[N12] In4BSb5 [Imm2] (remark: doubtful: it includes the strain energy of another functional's geometry): formation enthalpy = 0.14 eV atom⁻¹
[HSE06] Al3P2As [I-4m2]: calculated direct gap Eg,dir = 2.595 eV
[HSE06] InGaB2P3Sb [Cm]: V/N = 18.2 Å³/atom
[HSE12] calcium gallium titanium oxide (CaGa2TiO6) [R3]: calculated band gap Eg = 5.53 eV
[r2SCAN+D3(BJ)] 3R-WSe2 [R3m]: V/N = 20.6 Å³/atom [observed: WSe2 (P63/mmc): volume 20.15 Å³/atom (diffraction)]
[LAK] strontium palladium hydride (Sr2PdH4) [I4/mmm]: formation enthalpy = -0.66 eV atom⁻¹
[PBEsol] Cs2SnBr4I2 [I4/mmm]: formation enthalpy = -1.32 eV atom⁻¹
[HSE06] Zn-Pd-Ga-Al compound Zn4Pd2GaAl [P-6m2]: density of states within about 0.2 eV of the Fermi energy = 0.200 states/eV per atom
[PBEsol] Sr-Ir-Zn-Cd compound Sr2Ir2Zn3Cd [Pm]: formation enthalpy = -0.17 eV atom⁻¹
[MS1] silver gold selenide (Ag3AuSe2) [R-3m]: formation enthalpy = 0.02 eV atom⁻¹ [observed: Ag3AuSe2 (I4132): formation enthalpy -77.17 kJ/mol (powder, 298.15 K, EMF of solid-state galvanic cells)]
[SOGGA] LaRhAs [I41md], -1.5% biaxial strain in the (001) plane: calculated band gap Eg = 0.00 eV
[HSE06] zirconium titanium silicide (ZrTiSi) [P4/nmm] (remark: doubtful: it includes the strain energy of another functional's geometry): formation enthalpy = -0.84 eV atom⁻¹
[PBEsol] CuCdScS3 [Cm]: isotropic shear modulus μ (Hill approximation) = 13.40 GPa, VRH Young's modulus = 37.85 GPa, isotropic Poisson ratio (VRH) = 0.412, polycrystalline longitudinal elastic wave velocity vl = 4.697 km s⁻¹, isotropic aggregate VS = 1.817 km s⁻¹
[PET-MAD-S 1.6 (machine-learned potential)] potassium lanthanum fluoride [P4/mmm]: average κL at 300 K = 4.972 W/m·K, lattice thermal conductivity perpendicular to the c axis at 300 K = 6.172 W/m·K, c-axis κ_lat at 300 K = 2.572 W/m·K, average κL at 300 K (isotopically pure) = 4.977 W/m·K
[PBEsol] YTeF [P4/nmm]: formation enthalpy = -1.98 eV atom⁻¹
[RPA@r2SCAN] SrNiTeO6 [P312]: formation enthalpy = -1.62 eV atom⁻¹